DFT results

## Ir2Ni5Pt7Ag2 (I-42m)
DFT (PBEsol) results
remark: doubtful
magnetic moment: 0.17 μB/atom

## AlGeSc, (100) film, about 8 Å thick (on the ordered crystal's own axes)
DFT-LDA results
work function: 3.50 eV

## tetragonal GeS4Sc5 (100) (I4/m), 8.2 Å film
WC results
remark: doubtful: it includes the strain energy of another functional's geometry
surface energy: 1.02 J/m2

## tetragonal GeRuSi (001) (P4/nmm), 16.1 Å film
hybrid DFT (HSE06) results
density of states within about 0.2 eV of the Fermi level: 0.313 states/eV per atom

## monoclinic O2Ta (P21/c)
DFT (r2SCAN) results
volume: 11.7 Å³/atom
expt.: O2Ta (I41/a): volume = 11.31 Å³/atom (diffraction)

## cubic Al7Ni (Fm-3m)
HSE12s results
density of states within about 0.4 eV of the Fermi level: 0.357 states/eV per atom

## NbW (Amm2), (010) surface, 11.2 Å film
DFT (r2SCAN) results
surface energy: 3.46 J/m2

## PuRh3 (Pm-3m), (111) surface, 4.5 Å film
SOGGA results
work function: 3.94 eV